Computed values

crystal & space group & system & theory & remark & result & expt. \\
\hline
GeWO$_5$ & I4mm, tetragonal & - & DFT (r2SCAN) & doubtful & electron effective mass m* 1.07 m0 & - \\
lithium vanadium fluoride LiVF$_4$ & I4$_1$/a, tetragonal & spins ferromagnetic & revPBE & - & cell volume per atom 11.5 Å³/atom & - \\
silver manganese fluoride Ag$_2$MnF$_4$ & Fmmm, orthorhombic & - & PET-OMat-S (machine-learned potential) & - & cell volume per atom 15.6 Å³/atom & - \\
potassium bismuth telluride KBiTe$_2$ & R-3m, rhombohedral & +0.8% biaxial strain in the (0001) plane & DFT-PBE & doubtful & hole effective mass m$_h$* harmonically averaged over directions 1.037 m0 & - \\
ScTaSe2Te2 & - & 2D sheet & DFT-PBE & - & vacuum work function 5.00 eV & - \\
face-centered tetragonal indium & - & at 8 GPa & r2SCAN+rVV10 & - & DOS within ~0.2 eV of E$_F$ 0.393 states/eV per atom; mean carrier speed at the Fermi energy 16.66 10⁵ m/s; Drude ħω_p (rms average over x, y and z) 11.80 eV; ab-plane unscreened plasma frequency 11.77 eV; Drude plasma frequency for light polarized along c 11.85 eV; direction-averaged ρλ 6.264 10⁻¹⁶ Ω m² & In (I4/mmm) at ambient pressure: plasma energy = 10.9 eV (unrestricted Drude plus two-Lorentz fit) \\
K2NiF4-type distrontium ruthenate & - & -2.25% biaxial strain in the (001) plane & DFT-PBEsol & - & a-axis length 3.747 Å; length of lattice vector c 12.88 Å; density 6.251 g/cm3; nearest-neighbor distance averaged over all atoms 2.097 Å; minimum distance from Ru to its nearest neighbors 1.873 Å; first-shell Ru bond distance (max.) 2.086 Å & unstrained Sr2RuO4 (K2NiF4 type, I4/mmm): density = 5.911 g/cm³; unstrained Sr2RuO4 (body-centred tetragonal K2NiF4 type, I4/mmm): a = 3.87, c = 12.743 Å (powder, 300 K, x-ray diffraction) \\
Ge$_7$C & Pmn2$_1$, orthorhombic & - & DFT-PBEsol & - & minimum optical phonon frequency ω$_{min}$ at the Γ point (imaginary modes negative) 41.84 cm^-1 & - \\
AlB2-type CrB2 & P6/mmm & at 16 GPa & DFT-PBEsol & - & magnetic moment per atom 0.22 μB/atom & - \\
MoTi$_3$CN & Imm2, orthorhombic & - & DFT-PBE & - & DOS within ~0.2 eV of E$_F$ 0.506 states/eV per atom & - \\
cubic boron phosphide & - & +2.4% biaxial strain in the (001) plane & PBE0@PBE & - & calculated min. direct gap 4.547 eV & BP (F-43m): smallest direct gap = 4.25 eV (film, photo- and electroreflectance) \\
Mn3GaN & Pm-3m & spins alternating (111) planes & DFT (r2SCAN) & doubtful: it includes the strain energy of another functional's geometry & energy relative to the FM-initialized state -188.6 meV per Mn atom & - \\